formula, space group, case, functional, remark, result, measured
Heusler LuCu2In (110) surface, Fm-3m, film thickness 9.3 Å, DFT (PBE), -, work function φ 3.87 eV, -
alpha-cristobalite silicon dioxide (100) surface, P41212, film thickness 5.1 Å, PBE+D3(BJ), -, ionization potential 8.53 eV, SiO2 (amorphous): ionisation energy 9.4 eV
Ca2BrCl3, Pm, -, MS2, doubtful: it includes the strain energy of another functional's geometry, mixing enthalpy with respect to Pnnm CaBr2 and Pnnm CaCl2 2.788 meV atom⁻¹, -
AuInAsCl, Pmn21, -, DFT-LDA, doubtful, electronic DOS in a window of about ±0.2 eV centered on the Fermi energy 0.154 states/eV per atom, -
InGaSe2, P63mc, "2D sheet, 2-layer-thick film", PBE+D3(BJ), doubtful, ionization potential 5.41 eV, -
Ni3Sn3Bi (010) surface, Cm, film thickness 6.1 Å, DFT (PBEsol), -, calculated energy band gap 0.00 eV, -
NiAs-type chromium antimonide (11-20) surface, -, film thickness 8.0 Å, DFT (PBE), -, work function φ 4.56 eV, -
TaNbAs2O10, Pmc21, -, r2SCAN meta-GGA, doubtful: it includes the strain energy of another functional's geometry, mixing enthalpy with respect to Pnma TaAsO5 and Pnma NbAsO5 -0.091 meV atom⁻¹, -
CdBeSeTe, P3m1, "(11-20) surface, 12.5 Å film", PET-OMAD-S (machine-learned potential), -, surface energy σ 0.30 J m⁻², -
D03 triiron silicide, -, -, DFT (PBEsol), -, lattice parameter a 5.557 Å; crystallographic density D_x 7.573 g/cm^3; mean nearest-neighbor separation 2.406 Å; smallest interatomic separation 2.406 Å, "a = 5.608 Å (α1, DO3 type), density 7.25 g/cm³ (D0_3, from lattice parameters)"
tetragonal rutile stannic oxide, -, "In substitutional on Sn, sublattice concentration 1/8", r2SCAN meta-GGA, doubtful: it includes the strain energy of another functional's geometry, ΔE_sub 2.61 eV, -
trirutile magnesium tantalate (100) surface, -, film thickness 7.1 Å, HSE06@PBE, -, "calculated direct gap E_g,dir 5.243 eV", bulk MgTa2O6 (P42/mnm): band gap 4.28 eV (absorption edge in optical transmission)